Simulation summary

formula & symmetry & theory & average volume per atom [Å³ per atom] & experiment \\
\hline
Ti$_4$Ru$_2$RhBi$_2$ & I4/mmm, tetragonal & r2SCAN meta-GGA & 18.7 & - \\
MgIn$_2$O$_4$ (magnesium indium oxide) & P4$_1$22, tetragonal & r2SCAN meta-GGA & 12.5 & - \\
GeIr$_2$O$_6$ & Pmma, orthorhombic & HSE06 hybrid DFT & 10.2 & - \\
Sr$_4$GaSn$_{11}$O$_{16}$ & P1, triclinic & HSE06 hybrid DFT & 18.6 & - \\
Pt33Te31 & R3m & r²SCAN+rVV10 & 22.5 & - \\
La$_7$Rh$_6$ & P6$_3$/m, hexagonal & r2SCAN meta-GGA & 26.8 & - \\
Hf$_4$MoGe$_3$ & I4/mcm, tetragonal & r2SCAN meta-GGA & 17.9 & - \\
Pb2Ac2O7 & Fd-3m & r²SCAN+rVV10 & 15.9 & - \\
Zr$_3$GaBiN$_2$ & Imm2, orthorhombic & r2SCAN meta-GGA & 16.7 & - \\
Ti$_2$B$_2$O$_7$ & C2/c, monoclinic & r2SCAN meta-GGA & 8.8 & - \\
YB$_2$C$_2$ & Pbam, orthorhombic & r2SCAN meta-GGA & 10.5 & - \\
PtSi (platinum silicide) & P6$_3$/mmc, hexagonal & r2SCAN meta-GGA & 15.8 & PtSi (Pnma): volume = 14.79 Å³/atom (diffraction) \\
Zr$_4$Mn$_5$Ni$_3$ & Amm2, orthorhombic & r2SCAN meta-GGA & 15.4 & - \\
CaPtBi & F$\bar{4}$3m, cubic & r²SCAN+rVV10 & 25.3 & - \\
MgSn$_2$WO$_6$ & R3, rhombohedral & HSE06 hybrid DFT & 17.8 & - \\
GdSn$_2$TaV$_8$O$_{28}$ & P$\bar{1}$, triclinic & r2SCAN meta-GGA & 16.7 & - \\
HgZnTe$_2$ & I$\bar{4}$2d, tetragonal & r²SCAN+rVV10 & 31.2 & - \\
KZr10O2N9 & P-3m1 & r2SCAN meta-GGA & 12.4 & - \\
V$_2$Tc$_2$CoSi & P$\bar{3}$m1, trigonal & r2SCAN meta-GGA & 12.7 & - \\
KIn$_2$AsSe$_2$ & R3m, rhombohedral & r²SCAN+rVV10 & 30.9 & - \\
Ge24N31H & R3m & r2SCAN meta-GGA & 10.0 & - \\
Li$_4$MgN$_2$ & R$\bar{3}$m, rhombohedral & r2SCAN meta-GGA & 10.8 & - \\
BaNb$_2$O$_6$ (barium metaniobate) & C222$_1$, orthorhombic & r2SCAN meta-GGA & 13.8 & volume = 13.76 Å³/atom (diffraction) \\
EuTa$_7$O$_{19}$ & P321, trigonal & r2SCAN meta-GGA & 12.4 & - \\